## KAg2SbS4 (I-42m)
r²SCAN-L results
unit cell dimension a: 6.904 angstrom
unit-cell parameter c: 8.540 angstrom
experiment: a = 6.886, c = 8.438 Å (crystal structure determination)

## Re2P (Pnma, #62)
optB86b-vdW results
unit cell dimension a: 5.552 angstrom
cell parameter along the b axis: 2.947 angstrom
unit-cell parameter c: 10.072 angstrom
experiment: a = 5.54, b = 2.939, c = 10.04 Å (diffraction, on the paper's own axes)

## monticellite (CaMgSiO4) (Pnma)
BLYP results
unit cell dimension a: 11.306 angstrom
cell parameter along the b axis: 6.463 angstrom
unit-cell parameter c: 4.898 angstrom
experiment: a = 11.105, b = 6.381, c = 4.821 Å (diffraction, on the paper's own axes)

## Tl2TeI6 (P2_1/c, #14)
r²SCAN-L results
unit cell dimension a: 7.891 angstrom
cell parameter along the b axis: 8.520 angstrom
unit-cell parameter c: 13.788 angstrom
angle β between lattice vectors a and c: 124.30 deg
experiment: a = 7.765, b = 8.174, c = 13.756 Å (X-ray powder diffraction, on the paper's own axes)

## cuprous hydride (P6_3mc, #186)
optB86b-vdW results
unit cell dimension a: 2.843 angstrom
unit-cell parameter c: 4.564 angstrom
experiment: a = 2.89, c = 4.61 Å (wurtzite, X-ray and neutron diffraction)

## MgTe2O5 (Pbcn)
DFT-PBE results
unit cell dimension a: 7.406 angstrom
cell parameter along the b axis: 10.848 angstrom
unit-cell parameter c: 6.061 angstrom
experiment: a = 7.239, b = 10.658, c = 5.988 Å (295 K, diffraction, on the paper's own axes)

## spinel iron(II) orthogermanate
BLYP results
unit cell dimension a: 8.543 angstrom
experiment: a = 8.411 Å (spinel, normal spinel)

## KSb5S8 (Pc, #7)
vdW-DF-cx results
unit cell dimension a: 8.148 angstrom
cell parameter along the b axis: 19.316 angstrom
unit-cell parameter c: 11.873 angstrom
angle β between lattice vectors a and c: 131.40 deg

## MoSi2-type Hf2Cu (I4/mmm)
DFT-PBEsol results
unit cell dimension a: 3.137 angstrom
unit-cell parameter c: 11.003 angstrom
experiment: a = 3.164, c = 11.153 Å (C11b)

## Co2Al5 (P63/mmc)
rev-vdW-DF2 results
unit cell dimension a: 7.649 angstrom
unit-cell parameter c: 7.557 angstrom
experiment: a = 7.656, c = 7.593 Å

## ytterbium (Fm-3m, #225)
r²SCANh results
unit cell dimension a: 5.328 angstrom
experiment: a = 5.46 Å (fcc, 298 K)

## m-zirconium oxide
vdW-DF2 results
unit cell dimension a: 5.270 angstrom
cell parameter along the b axis: 5.301 angstrom
unit-cell parameter c: 5.482 angstrom
angle β between lattice vectors a and c: 99.23 deg
experiment: a = 5.147, b = 5.204, c = 5.313 Å (X-ray powder diffraction, on the paper's own axes)

## CsCl-type titanium nickelide
AM05 results
unit cell dimension a: 2.967 angstrom
experiment: a = 3.019 Å (CsCl type)

## Fe2MnSi (Fm-3m)
DFT-r2SCAN results
unit cell dimension a: 5.568 angstrom
experiment: a = 5.59 Å (diffraction)

## post-perovskite CaPtO3
vdW-DF-cx results
unit cell dimension a: 3.148 angstrom
cell parameter along the b axis: 9.819 angstrom
unit-cell parameter c: 7.349 angstrom
experiment: a = 3.126, b = 9.92, c = 7.351 Å (diffraction, on the paper's own axes)

## D022 VPt3
HSEsol results
unit cell dimension a: 3.844 angstrom
unit-cell parameter c: 7.813 angstrom
experiment: a = 3.846, c = 7.796 Å

## roquesite (copper indium disulfide)
AM05 results
unit cell dimension a: 5.498 angstrom
unit-cell parameter c: 11.056 angstrom
experiment: a = 5.545, c = 11.08 Å (chalcopyrite, 300 K)

## SrHI3O9 (P2_1/c, #14)
DFT (LDA) results
unit cell dimension a: 6.821 angstrom
cell parameter along the b axis: 15.524 angstrom
unit-cell parameter c: 7.149 angstrom
angle β between lattice vectors a and c: 93.26 deg

## CaSi2B2O8 (Pnma)
PBE0 results
unit cell dimension a: 8.072 angstrom
cell parameter along the b axis: 7.734 angstrom
unit-cell parameter c: 8.776 angstrom
experiment: a = 8.037, b = 7.722, c = 8.757 Å (298 K, diffraction, on the paper's own axes)

## Ba2BiInS5 (Cmc2_1, #36)
RPBE results
unit cell dimension a: 4.246 angstrom
cell parameter along the b axis: 18.893 angstrom
unit-cell parameter c: 13.241 angstrom
experiment: a = 4.253, b = 18.252, c = 12.685 Å (293 K, diffraction, on the paper's own axes)

## CuV2S4 (Fd-3m, #227)
r²SCAN+D3 results
unit cell dimension a: 9.798 angstrom
experiment: a = 9.824 Å (spinel)

## strontium magnesium tetrafluoride (P2_1, #4)
LAK results
unit cell dimension a: 7.441 angstrom
cell parameter along the b axis: 16.934 angstrom
unit-cell parameter c: 7.817 angstrom
angle β between lattice vectors a and c: 105.08 deg

## sphalerite-type copper monofluoride
HSEsol results
unit cell dimension a: 4.778 angstrom

## AlB2-type lutetium diboride
vdW-DF-cx results
unit cell dimension a: 3.223 angstrom
unit-cell parameter c: 3.671 angstrom
experiment: a = 3.246, c = 3.704 Å (hexagonal)